Computed values

formula & space group & case & method & remark & result & experiment \\
\hline
Co2Ni2SiGe & P3m1 & - & LDA (VWN) & - & net magnetization 0.0 μ_B/atom & - \\
MoSSe & - & sheet, +2% biaxial strain in its plane & LDA & - & ionization potential 5.6 eV & - \\
Ga2PAs & P-4m2 & on the lattice of In2PAs & PET-OMat-S (machine-learned potential) & - & elastic constant C44 32.55 GPa; Hill-averaged Poisson ratio -0.051; longitudinal acoustic velocity (polycrystalline average) 3.977 km s⁻¹; isotropic aggregate V_S 2.879 km s⁻¹; Θ_D (elastic) 304.9 K & - \\
Sr2ZrRuO6 & P4/mmm & - & PBE & - & unit-cell parameter a 4.083 Å; unit-cell edge length c 8.132 Å; mass per unit volume 5.679 g/cm3; nearest-neighbor distance averaged over all atoms 2.176 Å; d_min(Zr–first shell) 2.041 Å; distance from Zr to its farthest first-shell neighbor 2.092 Å & - \\
PtS2 & P-3m1 & +1.6% biaxial (0001) strain at constant perpendicular cell length & PBE+D3(BJ) & - & nearest-neighbor distance averaged over all atoms 2.410 Å; d_min(Pt–first shell) 2.410 Å; distance from Pt to its farthest first-shell neighbor 2.410 Å & - \\
NbMoS3Se & - & sheet & r²SCAN+rVV10 & - & DOS near E_F (about ±0.2 eV) 0.417 states/eV per atom & - \\
chalcopyrite CuAlSe2 & I-42d & - & PBEsol & - & mass per unit volume 4.833 g/cm3; nearest-neighbor distance averaged over all atoms 2.398 Å; unit-cell parameter a 5.562 Å; unit-cell edge length c 11.04 Å; ⟨d_NN⟩ (Se site, 4-fold coordination) 2.402 Å & density = 4.7 g/cm³ (chalcopyrite), a = 5.617, c = 10.92 Å (chalcopyrite, 298 K) \\
Ge3P4 & I-43d & - & PBEsol & - & cell volume per atom 20 Å^3/atom & - \\
TiMoSi2 & Pmn21 & - & PBEsol & - & DOS near E_F (about ±0.2 eV) 0.491 states/eV per atom & - \\
Na2GeO3 & Cmc21 & biaxially strained by +0.75% in the (001) plane & PBE & - & cell volume per atom 15 Å^3/atom & unstrained Na2GeO3 (Cmc21): volume = 13.78 Å³/atom (diffraction) \\
CaMnS3 & I4/m & - & PBE & - & net magnetization 0.0 μ_B/atom & - \\
CaCd2P2 & P-3m1 & +1.6% strain applied along the [11-20] axis & PBEsol & - & cell volume per atom 22 Å^3/atom & unstrained CaCd2P2 (P-3m1): volume = 22.28 Å³/atom (diffraction) \\
V3GeSe8 & - & two-dimensional crystal, +1.2% in-plane biaxial strain & LDA & doubtful & work function φ 5.5 eV & - \\
K2H2OS & Pm & - & PBE & doubtful & hole effective mass (harmonic mean over directions) 2.598 m_0 & - \\
Mg3PdCu8 & P-4m2 & - & EAM (force field) & - & lowest optical-branch frequency at the BZ center (negative for an imaginary mode) 71.76 cm⁻¹ & - \\
siegenite (CoNi2S4) & - & biaxially strained by +2% in the (100) plane & PBE & - & mass per unit volume 4.776 g/cm3; nearest-neighbor distance averaged over all atoms 2.196 Å; d_min(Co–first shell) 2.150 Å; distance from Co to its farthest first-shell neighbor 2.162 Å; strain perpendicular to the (100) plane -1.868 % & - \\
ordered InTe0.5S0.5 & P4/mmm & - & PBE & - & unit-cell parameter a 3.591 Å; mass per unit volume 6.383 g/cm3; nearest-neighbor distance averaged over all atoms 3.126 Å & - \\
Pt5Ni3 & Cmm2 & - & PET-OMat-S (machine-learned potential) & - & heat of formation -0.1 eV/atom & - \\
CsAu3SbCl & P3m1 & - & PBE & - & cell volume per atom 36 Å^3/atom & - \\
ReMoS4 & - & two-dimensional crystal, uniaxial strain ε_yy = +0.8%, y in-plane and ⊥ shortest lattice vector & PBE & - & work function φ 4.3 eV & - \\
TaNb5Mo6Al4 & C2 & biaxially strained by +2.4% in the (001) plane & PBE & doubtful & DOS near E_F (about ±0.4 eV) 0.879 states/eV per atom & - \\
ScIn2AlO6 & R3 & +2% strain applied along the [0001] axis & MACE-MPA-0 (machine-learned potential) & - & strain-induced change in total energy 2.854 meV per atom; applied uniaxial stress (σ > 0 for tension) 4.003 GPa & - \\
ordered Ga0.25Al0.75As & P2/m & +2% biaxial (100) strain at constant perpendicular cell length & PBE & - & nearest-neighbor distance averaged over all atoms 2.679 Å; d_min(As–first shell) 2.652 Å; distance from As to its farthest first-shell neighbor 2.757 Å & - \\
MgZnSn2O6 & Cm & lattice fixed to that of ZnCdSn2O6 & PBE & - & nearest-neighbor distance averaged over all atoms 2.041 Å; ⟨d_NN⟩ (Mg site, 4-fold coordination) 2.028 Å & - \\
GdPt3 & Pm-3m & - & r²SCAN & - & cell volume per atom 17 Å^3/atom & volume = 17.12 Å³/atom (diffraction) \\
CoWS2Br2 & - & two-dimensional crystal & revPBE & doubtful & work function φ 4.8 eV & - \\
anatase TiO2 & I41/amd & - & LDA & - & cell volume per atom 11 Å^3/atom & volume = 11.37 Å³/atom (298 K, diffraction) \\
ordered Hg0.25Zn0.75Se & P3m1 & - & PBEsol & - & lowest optical-branch frequency at the BZ center (negative for an imaginary mode) 23.88 cm⁻¹ & - \\
Ga4Sb3Bi & P-43m & +2.4% biaxial strain in the (001) plane & LDA & - & DOS near E_F (about ±0.2 eV) 0.034 states/eV per atom & - \\
Si3CGe2 & P3m1 & - & LDA & - & DOS near E_F (about ±0.2 eV) 0.124 states/eV per atom; G_Hill 61.50 GPa; VRH-averaged elastic modulus E 153.2 GPa; elastic constant C11 164.7 GPa; elastic constant C12 58.76 GPa; elastic constant C13 52.65 GPa & - \\
Cu3In & Pm-3m & - & rSCAN & - & DOS near E_F (about ±0.2 eV) 0.274 states/eV per atom; mean Fermi velocity ⟨v_F⟩ 12.25 10⁵ m/s & - \\
ordered Sn0.5Si0.5O2 & F-43m & - & PBEsol & doubtful: it includes the strain energy of another functional's geometry & heat of formation -2.0 eV/atom & - \\